sodium sulfite (space group P$\bar{3}$)
functional: DFT (r2SCAN)
mean atomic volume: 13.1 A^3/atom
observed: volume 13.10 Å³/atom (diffraction)

demicheleite-(Cl) (bismuth sulfochloride)
functional: AM05
remark: it relaxed far from the starting structure
mean atomic volume: 29.0 A^3/atom
observed: volume 25.33 Å³/atom (diffraction)

Zr-Pb compound Zr$_5$Pb$_3$ (space group P6$_3$/mcm)
functional: DFT (r2SCAN)
mean atomic volume: 23.6 A^3/atom
observed: volume 23.04 Å³/atom (diffraction)

half-Heusler hafnium nickel tin (space group F$\bar{4}$3m)
functional: optB88-vdW
mean atomic volume: 18.9 A^3/atom
observed: volume 18.76 Å³/atom (diffraction)

Eu$_9$MgB$_{20}$O$_{41}$S$_2$ (space group P6$_3$/m)
functional: revPBE+D3
mean atomic volume: 10.2 A^3/atom

hexagonal titanium diboride
functional: DFT (PBE)
mean atomic volume: 8.6 A^3/atom
observed: volume 8.59 Å³/atom (diffraction)

cesium terbium cadmium selenide (CsTbCdSe$_3$) (space group Cmcm)
functional: LAK
mean atomic volume: 33.2 A^3/atom
observed: volume 31.23 Å³/atom (153 K, diffraction)

V2C (space group Pbcn)
functional: HSEsol
mean atomic volume: 10.3 A^3/atom
observed: volume 10.99 Å³/atom (diffraction)